Simulation summary

hybrid DFT (HSE06) run on RbScTe₂ (space group P6₃/mmc) finished: volume = 34.2 Å³/atom
PET-OMat-S (machine-learned potential) run on SRO (space group Imma) finished: volume = 12.4 Å³/atom; vs experiment: SrRuO3 (Pnma): volume = 12.08 Å³/atom (diffraction)
DFT (r2SCAN) run on YHfSbO₆ (space group P312) finished: volume = 13.2 Å³/atom
rev-vdW-DF2 run on monoclinic scandium oxyfluoride (space group P2₁/c) finished: volume = 11.5 Å³/atom; vs experiment: volume = 11.46 Å³/atom (diffraction)
DFT (PBEsol) run on LaSi₂NbO₈ (space group I-4m2) finished: volume = 11.8 Å³/atom
DFT (PBEsol) run on TiNb₅ (space group Cmmm), P = 2.5 GPa finished: volume = 17.1 Å³/atom
DFT (LDA) run on Rb2Li2ThO4 (space group C2/m) finished: volume = 15.2 Å³/atom
DFT (PBEsol) run on SrLiAuGeS2Se2 (space group P1) finished: volume = 23.0 Å³/atom
PET-OMat-S (machine-learned potential) run on Cu₃SbS₄ (space group P-43m) finished: volume = 19.9 Å³/atom; vs experiment: Cu3SbS4 (I-42m): volume = 19.49 Å³/atom (diffraction)
DFT (PBEsol) run on ScInS₂ (space group P6₃/mmc), (0001) biaxial strain, ε = -4.5% finished: volume = 19.9 Å³/atom
DFT (LDA) run on gray As (space group R-3m), -2% uniaxial strain along [11-20] finished: volume = 20.3 Å³/atom; vs experiment: unstrained As (R-3m): volume = 21.30 Å³/atom (4 K, diffraction)
HSE06+D3 run on SiBr4 (space group I-42m) finished: volume = 37.6 Å³/atom; vs experiment: SiBr4 (P21/c): volume = 33.91 Å³/atom (147 K, diffraction)
DFT (PBEsol) run on Ti₃Mo₂ (space group R-3m), (0001) biaxial strain, ε = -1% finished: volume = 15.5 Å³/atom
hybrid DFT (HSE06) run on ScCuOTe (space group P4/nmm) finished: volume = 16.9 Å³/atom
DFT (PBEsol) run on AlGa3Te4 (space group Pm-3m) finished: volume = 24.2 Å³/atom
DFT (PBEsol) run on NaLi₂Lu₃S₆ (space group C2/m) finished: volume = 19.6 Å³/atom
HSEsol run on C15 NbCr2 (space group Fd-3m) finished: volume = 13.2 Å³/atom; vs experiment: volume = 14.13 Å³/atom (diffraction)
AM05 run on orthorhombic nickel germanide (space group Pnma), (010) biaxial strain, ε = -0.8% finished: volume = 13.0 Å³/atom; vs experiment: unstrained NiGe (Pnma): volume = 13.40 Å³/atom (diffraction)
hybrid DFT (HSE06) run on LaMn2Ge2N (space group Cmmm), -1% biaxial strain in the (001) plane finished: volume = 16.7 Å³/atom
DFT (r2SCAN) run on Mg₂Cd₅Se₂Te₅ (space group R3m) finished: volume = 32.8 Å³/atom
hybrid DFT (HSE06) run on TaWV₂P₄ (space group Fmm2) finished: volume = 13.9 Å³/atom
SevenNet-l3i5 (machine-learned potential) run on CrCo₅ (space group P-62m) finished: volume = 10.6 Å³/atom
PET-OMAD-S (machine-learned potential) run on K2MgSnTe4 (space group I-42m) finished: volume = 32.8 Å³/atom
DFT (LDA) run on CaCdO2 (space group P4/mmm) finished: volume = 12.8 Å³/atom